Computed values

When cubic Ti₆PtGa (312) (space group #200) is calculated with r2SCAN meta-GGA, the work function is 3.6 eV.
When trigonal HgBiAs (112̄0) (space group #156) is calculated with r2SCAN+rVV10, the work function is 4.2 eV.
We ran r2SCAN+rVV10 on tetragonal ZnIn₂SnP₄ (101) (space group #121) and found that its surface energy is 1.0 J/m2.
We ran r2SCAN meta-GGA on the (11-20) surface of ErIrIn (space group P-62m) and found that its surface energy is 1.4 J/m2.
When monoclinic V₂O₃ is calculated with a test of r2SCAN+U's magnetic order (no splitting calculated) (remark: not an altermagnet), the mean altermagnetic splitting in HSE06 is 0.000 eV.
When triclinic SeS₇ (space group #1) is calculated with r2SCAN+rVV10, the formation energy is 0.0 eV/atom.
When tetragonal Rb₂HgSnTe₄ (110) (space group #121) is calculated with r2SCAN meta-GGA, the ionization energy is 3.4 eV.
We ran r2SCAN meta-GGA on orthorhombic Th₂NiZnGe₂ (space group #25) and found that its formation energy is -0.8 eV/atom.
When hexagonal ThFe₄B (space group #191) (double counting: fixed, kelvin: 600) is calculated with r2SCAN+DMFT at 600 K with a fixed double counting, paramagnetic, the paramagnet's gap by DMFT is 0.0 eV, the paramagnet's largest lasting local moment along one axis by DMFT is 1.56 μB and the largest instantaneous local moment along one axis by DMFT is 2.24 μB.
We ran G0W0 from r2SCAN (with r2SCAN's spin-orbit coupling added) on trigonal ordered CdSe₀.₈S₀.₂ (space group #156) and found that its calculated least direct gap by G0W0 with spin-orbit coupling is 1.68 eV and its calculated excess of the least direct gap over the band gap by G0W0 with spin-orbit coupling is 0.00 eV.
We ran PBEsol+DMFT at 600 K with a fixed double counting, paramagnetic on V3C2 (space group Immm) and found that its paramagnet's gap by DMFT is 0.0 eV, its mass enhancement by DMFT is 1.29, its electronic heat capacity coefficient γ by DMFT, per formula unit is 8.1 mJ/(mol K²), its largest instantaneous local moment along one axis by DMFT is 1.80 μB and its paramagnet's largest lasting local moment along one axis by DMFT is 0.24 μB.
We ran PBEsol+DMFT at 600 K with a fixed double counting, paramagnetic on orthorhombic V₂IrB₂ (space group #58) and found that its paramagnet's gap by DMFT is 0.0 eV, its mass enhancement by DMFT is 1.16, its electronic heat capacity coefficient γ by DMFT, per formula unit is 7.2 mJ/(mol K²), its instantaneous local moment by DMFT is 1.812 μB and its lasting local moment by DMFT is 0.14 μB.
We ran r2SCAN meta-GGA on quadruple perovskite BiCu₃Mn₄O₁₂ and found that its bulk modulus is 226 GPa.
When Cd5Te4S (space group P3m1) is calculated with HSE06 hybrid DFT, the calculated least direct gap is 1.04 eV.
We ran RPBE against the same mixture relaxed again on cubic MoZn₇ (space group #225) (compare: mixture) and found that its energy in RPBE above the mixture of its competing phases is 4 meV per atom.
When tetragonal NaIn₈ (100) (space group #139) is calculated with r2SCAN meta-GGA, the surface energy is 0.4 J/m2.
When rhombohedral Y₃ScO₆ (space group #148) is calculated with r2SCAN meta-GGA, the shear modulus is 68 GPa and the Young's modulus is 179 GPa.
We ran r2SCAN meta-GGA on L21 Ni₂MnSb (110) and found that its surface energy is 1.0 J/m2.
We ran r2SCAN meta-GGA on tetragonal YCu₂Ge₂ (space group #139) and found that its density is 7.19 g/cm³, its energy above competing phases is -46 meV/atom, its cohesive energy is 4.49 eV/atom and its states at Fermi level is 0.22 per eV per atom.
When monoclinic Ca₃V₂O₇ (space group #4) is calculated with r2SCAN+U (remark: the magnetic order is undecided), the largest atomic moment is 0.80 μB, the magnetisation is 0.17 T and the lead of parallel spins over the best other order is 0.2 meV per magnetic atom.
We ran r2SCAN meta-GGA on MgZn2-type TiZn₂ (without spin polarization) and found that its volume is 15 Å³/atom. In experiments on TiZn2 (P63/mmc), the volume is 15.19 Å³/atom (diffraction).
We ran r2SCAN meta-GGA on triclinic RuSi₄P₄ (102) (space group #1) (remark: may be polar) and found that its surface energy is 1.5 J/m2.
We ran r2SCAN meta-GGA on tetragonal BaCu₂O₂ (space group #141) and found that its shear modulus is 23 GPa and its Young's modulus is 62 GPa.
We ran r2SCAN meta-GGA on monoclinic Fe₆Ge₅ (space group #12) and found that its net magnetic moment is 1.2 μB/atom.